| formula | space group | method | calculated energy band gap [eV] | experiment |
|---|---|---|---|---|
| Mn19MgO20 | Pm | r²SCAN+U | 0.9 | - |
| CoCl2 | Cmce | r²SCAN+rVV10 | 1.5 | CoCl2 (R-3m): optical gap = 3.35 eV (single crystal, charge-transfer absorption edge) |
| (C2H3N3)2(I2) | P-1 | r²SCAN+D4 | 2.9 | - |
| NpNaGeO6 | P312 | r²SCAN | 1.2 | - |
| rock salt CaS | - | HSE | 3.4 | band gap = 4.43 eV (NaCl type, single crystal, 2 K, indirect, X conduction band to Γ valence band) |
| CuY2NaSe4 | R3m | HSE | 1.9 | - |
| AlNaK2As2 | Ibam | DD-r²SCANH with spin-orbit coupling | 2.4 | - |
| ZnKP | P63/mmc | DD-RSH-CAM with spin-orbit coupling | 2.0 | - |
| KAsS2 | P212121 | r²SCAN | 2.1 | - |
| VOBr | R-3m | r²SCAN+U | 1.6 | - |
| MnMgGe | F-43m | r²SCAN | 0.5 | - |
| AcRbS2 | P63/mmc | HSE | 3.8 | - |